Within r2SCAN+rVV10, ThTiI6 (No. 148) (remark: the magnetic order is undecided) is found to have a largest local moment of 1.64 Bohr magnetons, a μ0M of 0.07 T and an energy advantage of parallel spin alignment over the best alternative arrangement of 1 meV per magnetic atom.
Within r²SCAN, LiCaIr (No. 194) is found to have a heat of formation of -0.02 eV atom⁻¹.
NaIr4Ga2 (No. 136) was studied in r²SCAN, where its V/N equals 16.3 A^3/atom.
Within a test of r2SCAN+U's magnetic order (no splitting calculated), TiF3 (C2/c) is found to have an average altermagnetic spin splitting (HSE06) of 0.000 eV.
TiMoPd6 (No. 194) was studied in r²SCAN, where its largest local moment equals 1.65 Bohr magnetons, its μ0M equals 0.21 T, its Fermi-level spin polarization magnitude equals 53 % and its energy advantage of parallel spin alignment over the best alternative arrangement equals 66 meV per magnetic atom.
LaZn2Al2 (No. 139) was studied in r²SCAN, where its heat of formation equals -0.51 eV atom⁻¹.
Within r²SCAN, RbSbTeO6 (No. 74) is found to have a heat of formation of -1.52 eV atom⁻¹.
Within HSEsol, Rb2CuRhCl6 (C2/c) is found to have a computed energy band gap of 2.23 eV.
PN2H (No. 5) was studied in HSE, where its computed minimum direct band gap equals 5.39 eV.
InGa4As4P (I-4) was studied in HSE, where its computed energy band gap equals 1.36 eV.
AuTe2I (No. 51) was studied in r2SCAN+D4, where its V/N equals 31.3 A^3/atom. As measured, AuTe2I (Pmma) has a volume of 30.24 Å³/atom (diffraction).
Li2MnO2 (No. 71) was studied in r²SCAN, where its heat of formation equals -1.95 eV atom⁻¹.
Within r²SCAN, LuCoRuSn (No. 216) (NSP calculation) is found to have a heat of formation of -0.32 eV atom⁻¹.
Within r2SCAN+D4, Pt2C2O2Cl3 (No. 1) (NSP calculation) is found to have a heat of formation of -0.63 eV atom⁻¹.
SO3I2Cl (No. 2) was studied in HSE06+D3, where its heat of formation equals -0.64 eV atom⁻¹.
Within G0W0 with spin-orbit coupling, Li3AlS3 (No. 5) is found to have a computed energy band gap of 5.81 eV.